Simulation summary

Within WC, PtS (P42/mmc) (+1.5% biaxial strain in the (001) plane) is found to have a lowest optical phonon at the zone centre (negative if imaginary) of 104.9 cm⁻¹.

Ca₂PtRhSi₂ (P2₁/m) (-1.5% (001) biaxial strain) was studied in rSCAN, where its density of states within about 0.4 eV of the Fermi level equals 0.522 states/eV per atom.

Within DFT (r2SCAN), hcp Ni (P6₃/mmc) (-3% (101̄0) biaxial strain) is found to have a density of states within about 0.2 eV of the Fermi level of 1.871 states/eV per atom, a mean Fermi velocity of 2.118 10⁵ m/s, a spin polarisation near the Fermi level of -85.02 %, a largest spin moment on one atom of 0.734 μB, an energy relative to the unstrained cell of 26.00 meV/atom and a mean in-plane stress, positive in tension of -11.62 GPa. Experiment gives unstrained Ni (fcc, Fm-3m) an ordered moment of 0.6 μB (for Ni, 0 K, neutron diffraction).

YSc2S3 (P-3m1) was studied in LAK (remark: doubtful: it includes the strain energy of another functional's geometry), where its energy of formation equals -2.05 eV per atom.

V₃CP (Cmcm) (-0.5% (001) biaxial strain) was studied in PET-OMat-S (machine-learned potential), where its energy relative to the unstrained cell equals 0.700 meV/atom and its mean in-plane stress, positive in tension equals -1.960 GPa.

Within WC, CaHF (P4/nmm) is found to have an onset of strong absorption (10 per μm) of 4.120 eV, a reflectance at 589 nm of 8.518 %, a refractive index at 589 nm of 1.824, an extinction coefficient at 589 nm of 0.000, a refractive index at 193 nm of 1.438 and an extinction coefficient at 193 nm of 0.779.

Li2CdSTe (P3m1) (+1.5% biaxial strain in the (0001) plane) was studied in WC, where its volume equals 22.1 Å³ per atom.

TiV₂C₂ (R3̄m) was studied in DFT-LDA, where its density of states within about 0.2 eV of the Fermi level equals 0.370 states/eV per atom.

Within rVV10, TiCl₂ (Fmm2) (under biaxial strain of +1% in the (010) plane, other dimensions fixed) is found to have a hole mass (harmonic mean over directions) of 1.411 m_e, an energy relative to the unstrained cell of 1.953 meV/atom and a mean in-plane stress, positive in tension of 1.550 GPa.

Hf₂Zr₂TiSe₁₀ (R3m) was studied in DFT (PBEsol), where its energy of formation equals -1.00 eV per atom.

ScBi₃Sb₂Te₉ (P3m1) was studied in HSE06+D3, where its theoretical smallest direct gap equals 0.656 eV.

Within DFT (PBEsol), kesterite-type Cu₂ZnGeTe₄ (at p = 3 GPa) is found to have a volume of 25.3 Å³ per atom.

Within RPA@r2SCAN, Al₂TaC₂ (Imm2) is found to have an energy relative to the C2/c order of 15.31 meV/atom.

Within DFT-LDA, a freestanding sheet of NiCl₂ is found to have a theoretical band gap of 0.56 eV.

Mn₃Sn (P6₃/mmc) (at p = 6 GPa) was studied in rVV10, where its density of states within about 0.2 eV of the Fermi level equals 0.947 states/eV per atom, its spin polarisation near the Fermi level equals 15.57 %, its largest spin moment on one atom equals 1.651 μB, its magnetocrystalline anisotropy (positive for an easy axis) equals -0.078 meV/atom, its magnetocrystalline anisotropy per volume (positive for an easy axis) equals -0.923 MJ/m³ and its orbital moment of the most magnetic element equals 0.022 μB. In experiments on Mn3Sn (P63/mmc) at ambient pressure, the ordered moment is 3 μB (for Mn, by neutron diffraction).

MgAg₂TiSe₄ (I4̄) was studied in PET-OMat-S (machine-learned potential), where its energy of formation equals -0.72 eV per atom.

Within optPBE-vdW, Y₃CoZn₂ (P4/mmm) (remark: doubtful: the average over energy may be far from the value at the Fermi level itself, and can even change the other way) is found to have a density of states within about 0.2 eV of the Fermi level of 0.771 states/eV per atom.

Within SevenNet-0 (machine-learned potential), NpP (P6̄m2) is found to have a volume of 22.5 Å³ per atom.

Within N12-SX, CrMo2O8 (P-3m1) is found to have a net moment of 0.18 μB per atom.

Within rMS-RPBEl, Ir7Ga (Fm-3m) (remark: doubtful) is found to have a density of states within about 0.2 eV of the Fermi level of 0.784 states/eV per atom.

Within DFT (r2SCAN), Ta₂Ru₇Co (P3m1) is found to have a density of states within about 0.2 eV of the Fermi level of 0.857 states/eV per atom, a spin polarisation near the Fermi level of -7.31 % and a largest spin moment on one atom of 1.570 μB.

TmCuGe (P6₃mc) was studied in DFT (PBEsol), where its spin polarisation near the Fermi level equals -85.05 % and its largest spin moment on one atom equals 1.463 μB.

In₂Cu₂Hf₂Se₅S (Pm) (+3% axial strain in the [100] direction) was studied in MACE-MPA-0 (machine-learned potential), where its energy relative to the unstrained cell equals 1.803 meV/atom and its uniaxial stress, positive in tension equals 0.769 GPa.

Within GLLB-SC, CTe2 (Pbcn) (remark: doubtful) is found to have a mean electron mass of 0.78 electron masses.

Ca2MnSe3 (Cmcm) (spins ferromagnetic) was studied in GW (G0W0@HSE06), where its theoretical band gap equals 2.98 eV.

Within rev-vdW-DF2, Ag₂Bi₂O₂SSe (P4mm) is found to have an energy of formation of -0.74 eV per atom.

Within HSE06+BSE, SrPdH₆ (R3̄m) (cell parameters taken from SrNiH₆) is found to have a reflectance at 589 nm of 23.70 % and a refractive index at 589 nm of 2.897.

Within DFT (PBEsol), V11Mn (Immm) is found to have a volume of 12.7 Å³ per atom.

BeCu₂I₄ (I4̄2m) was studied in GFN1-xTB (tight binding), where its elastic constant C13 equals 22.21 GPa, its elastic constant C33 equals 45.38 GPa, its elastic constant C44 equals 20.10 GPa, its Poisson's ratio (Hill average) equals 0.270, its longitudinal speed of sound in a polycrystal equals 3.009 km/s and its transverse speed of sound in a polycrystal equals 1.688 km/s.

Within r2SCAN+D3(BJ), C₆H₆IP (P2₁/m) (-1.6% axial strain in the [010] direction) is found to have a theoretical band gap of 2.79 eV.

Within DFT (PBEsol), Mo₃Al₂ (P4/mbm) (remark: doubtful: two programs disagree under PBEsol) is found to have an extinction coefficient at 589 nm of 2.528 and an extinction coefficient at 193 nm of 1.621.

ZrTi₃N₂ (Imma) was studied in SevenNet-l3i5 (machine-learned potential) (remark: without LO-TO splitting), where its top optical phonon equals 528 cm⁻¹.